Calculations on monoclinic SbTeSe (C2/m, No. 12) with HSE06 yield a theoretical band gap of 0.82 eV.

Calculations on NbW3 (Immm) with PBEsol yield a theoretical band gap of 0.00 eV.

With HSE06, we obtain for orthorhombic Ti4InPb (Amm2, No. 38) ((1+1) SL) a theoretical band gap of 0.00 eV.

Calculations on NbVC2 (Pmmn) (2 + 2 superlattice) with HSE06 yield a theoretical band gap of 0.00 eV.

With HSE06, we obtain for tetragonal CaGeN (P4/nmm, No. 129) a theoretical band gap of 0.00 eV.

With HSE06, we obtain for orthorhombic ZrTiO4 (Pmmm, No. 47) ((1+1) SL) a theoretical band gap of 3.46 eV. Experimentally, ZrTiO4 (alloy, Pbcn) has a band gap of 3.65 eV (diffuse reflectance at room temperature).

With HSE06, we obtain for Mg4NiPdAl2 (P-6m2) (1 + 1 superlattice) a theoretical band gap of 0.00 eV.

With PBEsol+DMFT, we obtain for hexagonal YCo3Ni2 (P6/mmm, No. 191) a theoretical band gap of 0.00 eV.

With HSE06, we obtain for CaYSeS (P4mm) (2 + 2 superlattice) a theoretical band gap of 0.00 eV.

Calculations on orthorhombic TaAl2 (Pnma, No. 62) with sX-LDA yield a theoretical band gap of 0.00 eV.

With r²SCAN+rVV10, we obtain for trigonal Au6CuPdIn2 (P3m1, No. 156) ((1+1) SL) a theoretical band gap of 0.00 eV.

Calculations on tetragonal USbSe (P4/nmm, No. 129) with LDA+SOC yield a theoretical band gap of 0.00 eV.